Simulation summary

zincblende boron antimonide was studied in PW91, where its hole eff. mass (directional harmonic avg.) equals 0.206 m_0.

Ti₂W₃ in No. 12 was studied in DFT-PBEsol, where its lattice parameter a equals 13.02 Å, its unit-cell parameter b equals 4.425 Å, its unit cell dimension c equals 2.743 Å, its calculated density equals 13.76 g/cm3, its mean distance to the closest neighbouring atom equals 2.687 Å and its conventional unit cell angle β equals 98.76 deg.

Within non-SCC DFTB+LJ (tight binding), h-boron nitride in No. 194 (ε_biax = +3% in the (0001) plane, all other strains zero) is found to have a computed band gap of 3.3 eV. In the lab, unstrained BN (hexagonal, P63/mmc) shows a band gap of 6.0 eV.

KAlSiO₄ in No. 159 (biaxial ε∥ = -2%, (0001) plane) was studied in AM05, where its volume equals 14 Å^3/atom. In the lab, unstrained KAlSiO4 (P31c) shows a volume of 14.32 Å³/atom (diffraction).

Within DFT (LDA), Ge₂Al₂O₅ in No. 164 (remark: doubtful: it includes the strain energy of another functional's geometry) is found to have a formation energy from the elements of -2.0 eV/atom.

Within r2SCAN+rVV10, TaSi₄C₅ in No. 156 (remark: doubtful: it includes the strain energy of another functional's geometry) is found to have a formation energy from the elements of -0.2 eV/atom.

Within DFT-r2SCAN, AlVGe2 in R3m (remark: doubtful: it includes the strain energy of another functional's geometry) is found to have a formation energy from the elements of 0.2 eV/atom.

Within rigid-ion Morse (force field), Mg₃MnO₄ in No. 221 is found to have a volume of 10 Å^3/atom.

Within DFT-PBEsol, ScAlN2 in Pna21 (-1.5% biaxial strain in the (100) plane) is found to have an elastic strain energy of 2.396 meV/atom and a half-trace of the in-plane stress tensor (compression negative) of -2.129 GPa.

ordered HgSe₀.₅Te₀.₅ in No. 38 (fixed Cd₂SeTe cell) was studied in MS2, where its DOS near EF (about ±0.2 eV) equals 0.319 states/eV per atom and its avg. Fermi velocity vF equals 7.093 10⁵ m/s.

Within PET-OMat-S (machine-learned potential), Ta₆VSiC₄ in No. 187 is found to have a bulk modulus B of 239 GPa.

BaSrZr₂O₆ in No. 38 (input structure: Amm2 (No. 38)) was studied in rigid-ion Morse (force field) (remark: doubtful), where its G_VRH equals 101.7 GPa, its Hill-averaged Young's modulus equals 256.8 GPa, its Voigt-Reuss-Hill Poisson ratio ν_VRH equals 0.263, its isotropic aggregate VP equals 7.427 km/s, its polycrystalline transverse sound velocity equals 4.210 km/s and its elastic Debye temperature θD equals 570.6 K.

BeBrCl in No. 55 (uniaxial strain ∥ [001]: -3%) was studied in PBE+D3(BJ), where its volume equals 24 Å^3/atom.

Within rev-vdW-DF2, Ge2As2Te5 in P-3m1 (+1.6% biaxial strain in the (0001) plane) is found to have a lattice parameter a of 4.217 Å, a unit cell dimension c of 16.38 Å, a calculated density of 6.142 g/cm3, a mean distance to the closest neighbouring atom of 2.935 Å, a shortest As nearest-neighbour distance of 2.876 Å and a largest As–ligand distance in the first coordination shell of 3.045 Å. As measured, unstrained Ge2As2Te5 (trigonal, P-3m1) has a = 4.084, c = 17.01 Å and a density of 6.3 g/cm³ (X-ray density).

Within TPSS, AlVC₂ in No. 156 (biaxial ε∥ = -1%, (0001) plane) is found to have a DOS near EF (about ±0.2 eV) of 0.202 states/eV per atom.

Within DFT-PBEsol, ordered Sn₀.₂Si₀.₈ in No. 160 is found to have a calculated density of 3.392 g/cm3, a mean distance to the closest neighbouring atom of 2.393 Å, a lattice parameter a of 3.992 Å, a unit cell dimension c of 49.17 Å and an average nearest-neighbor distance at the 4-coordinate Sn site of 2.534 Å.

Within PET-OMAD-S (machine-learned potential), Pb5Sn2S5Se2 in R3m (-1.5% biaxial strain in the (10-10) plane) is found to have an elastic strain energy of 2.362 meV/atom and a half-trace of the in-plane stress tensor (compression negative) of -0.991 GPa.

Pb3C2Ge in P3m1 (at 3 GPa) was studied in DFT (LDA), where its lattice parameter a equals 3.612 Å, its unit cell dimension c equals 21.84 Å, its calculated density equals 9.666 g/cm3, its mean distance to the closest neighbouring atom equals 2.379 Å, its shortest Ge nearest-neighbour distance equals 2.716 Å and its largest Ge–ligand distance in the first coordination shell equals 3.041 Å.

Within SevenNet-0 (machine-learned potential), CuSbS₂ (copper antimony disulphide) in No. 160 (under 4 GPa) is found to have a volume of 21 Å^3/atom. In experiments on CuSbS2 (Pnma) at ambient pressure, the volume is 20.70 Å³/atom (diffraction).

Within DFT-r2SCAN, SnO₂ (tin(IV) oxide) in No. 154 is found to have a volume of 17 Å^3/atom. Measurements on SnO2 (P42/mnm) find a volume of 11.92 Å³/atom (diffraction).

Within DFT-PBE, ordered AlAs₀.₅P₀.₅ in No. 160 is found to have a computed Eg^dir of 2.225 eV.

YSc₂N₃ in No. 164 was studied in MACE-MPA-0 (machine-learned potential), where its bulk modulus B equals 187 GPa.

TiS₂ (titanium disulphide) in No. 164 was studied in PBE+D3(BJ) (remark: without LO-TO splitting), where its maximum zone-center phonon frequency (no LO-TO splitting) equals 384 cm⁻¹.

Within DFT-r2SCAN, KBBF (KBe₂BO₃F₂) (ε_biax = -2.25% in the (0001) plane, all other strains zero) is found to have an electron effective mass m* of 0.59 m_0.

Within MACE-MPA-0 (machine-learned potential), ordered W₀.₅Mo₀.₅N in No. 164 (biaxial ε∥ = +0.5%, (0001) plane) is found to have an elastic strain energy of 1.433 meV/atom and a half-trace of the in-plane stress tensor (compression negative) of 4.542 GPa.

ordered GaP₀.₂₅As₀.₇₅ in No. 38 was studied in HSEsol, where its computed band gap equals 1.3 eV. Experiment gives GaP0.25As0.75 (alloy, F-43m) a band gap of 1.72 eV (film, photoluminescence).

cubic cadmium(II) telluride in No. 216 (uniaxial strain ∥ [001]: +3.6%) was studied in AM05, where its elastic strain energy equals 3.507 meV/atom and its uniaxial normal stress (compression negative) equals 0.984 GPa.

NbSbI in No. 156 was studied in DFT (LDA), where its DOS near EF (about ±0.2 eV) equals 0.875 states/eV per atom and its avg. Fermi velocity vF equals 3.404 10⁵ m/s.

Within WC, triple perovskite barium cobalt tantalate is found to have a total magnetic moment per atom of 0.2 Bohr magnetons per atom. As measured, Ba3CoTa2O9 (P-3m1) has a saturation moment per atom of 0.1033 μB (hexagonal (trigonal) triple perovskite, powder, 2.1 K, magnetisation isotherm).

Within DFT-r2SCAN, ZrTiN2 in P-6m2 (started as P-6m2) is found to have a lattice parameter a of 3.069 Å, a unit cell dimension c of 5.305 Å, a calculated density of 6.412 g/cm3, a mean distance to the closest neighbouring atom of 2.194 Å and a d_min(Ti–any atom) of 2.175 Å.

GeSiN2O in P21 (+3% biaxial strain in the (100) plane, other dimensions held) was studied in SevenNet-0 (machine-learned potential), where its elastic strain energy equals 18.50 meV/atom and its half-trace of the in-plane stress tensor (compression negative) equals 7.454 GPa.

Within DFT-PBE, GaB3P4 in P-43m is found to have a volume of 14 Å^3/atom.